First-principles data

A film, in (0001) orientation, of intermetallic Fe3Co2 (about 8 Å thick ({111} on the underlying cubic axes)) was studied in DFT (PBE), where its work function φ equals 4.34 eV. The (11-20) face of ScVC2 (scandium vanadium carbide) in R-3m, no. 166 (9.2 Å film) was studied in DFT (PBE), where its work function φ equals 3.49 eV. A neutral Sb-on-Se antisite in a sheet of Sb2Se2Te (35-atom cell) was studied in DFT-LDA (remark: doubtful), where its work function φ equals 5.42 eV. Within DFT (r2SCAN), the (11-20) surface of NaMoO2 in R-3m (7.1 Å film) is found to have a work function φ of 2.45 eV. A neutral As-on-Se antisite (next to 1 Sb) in a sheet of As2Sb2Se3Te3 (30-atom cell) was studied in DFT (PBE) (remark: doubtful), where its work function φ equals 4.85 eV. Within DFT (r2SCAN), the (001) face of C54-TiSi2 (10.6 Å film) is found to have a work function φ of 3.67 eV. In the lab, TiSi2 (Fddd) shows a work function of 4 eV (approximate mid-value of reported values). The (001) face of intermetallic MnFe2CoNi2 in P2/m, no. 10 (6.1 Å film) was studied in DFT (PBE), where its work function φ equals 4.77 eV. Within DFT (r2SCAN), a film, in (110) orientation, of EuO (europium oxide) (about 9 Å thick, with Ce for the outermost Eu) is found to have a work function φ of 2.47 eV. A film, in (110) orientation, of intermetallic Hf2PtCu (about 9 Å thick, with Au for the outermost Cu) was studied in DFT (PBEsol), where its work function φ equals 4.19 eV. Within DFT (PBE), the (100) face of In4AlP2As3 in C2, no. 5 (4.7 Å film) is found to have a work function φ of 4.10 eV. Within DFT (PBE), the (010) face of intermetallic WTa2 in Fmmm, no. 69 (11.5 Å film) is found to have a work function φ of 4.47 eV. Within HSEsol, a sheet of SnPtS2Te2 (remark: doubtful: the step to a band edge, which was taken from another method's bands, may not hold here) is found to have a work function φ of 4.79 eV. A two-dimensional (2D) nanosheet of MoReS4 (molybdenum rhenium sulfide) in Pm, no. 6 (2 layers) was studied in r²SCAN+rVV10 (remark: doubtful: the result may have an error that comes from the set-up or the analysis), where its work function φ equals 4.57 eV. Within rev-vdW-DF2, the (001) face of YP (yttrium phosphide) in Fm-3m, no. 225 (16.8 Å film) is found to have a work function φ of 4.48 eV. The (100) surface of LaNiBN in P4/nmm (3.7 Å film) was studied in DFT (PBE), where its work function φ equals 2.72 eV. Within DFT (PBEsol), the (110) face of fluorite-type CoSi2 (5.7 Å film) is found to have a work function φ of 4.91 eV. In experiments on CoSi2 (Fm-3m), the work function is 4.77 eV (photoemission in ultrahigh vacuum). Within DFT (PBEsol), the (001) face of face-centered cubic Au (12.4 Å film) is found to have a work function φ of 5.21 eV. Experiment gives it a work function of 5.47 eV (fcc, single crystal, (001) face). Within DFT (PBEsol), the (110) surface of RuCoSi2 in P4/mmm (6.1 Å film) is found to have a work function φ of 4.95 eV. The (110) face of NiCuSe2S2 in P2/m, no. 10 (8.7 Å film) was studied in DFT (PBEsol), where its work function φ equals 4.97 eV. Within DFT (PBE), the (001) face of fcc NiH (7.3 Å film) is found to have a work function φ of 4.63 eV. A film, in (110) orientation, of LaSe (lanthanum selenide) (about 8 Å thick, with Pb for the outermost La) was studied in DFT-LDA, where its work function φ equals 3.93 eV. The (110) face of intermetallic Nb3W in Fm-3m, no. 225 (4.6 Å film) was studied in PW91, where its work function φ equals 4.44 eV. Within DFT (PBE), the (11-20) face of intermetallic PdFe in R-3m, no. 166 (5.4 Å film) is found to have a work function φ of 4.40 eV. The (0001) face of 4H-Ag in P63/mmc, no. 194 (16.9 Å film) was studied in DFT (PBE), where its work function φ equals 4.40 eV. In the lab, Ag (Fm-3m) shows a work function of 4.64 eV.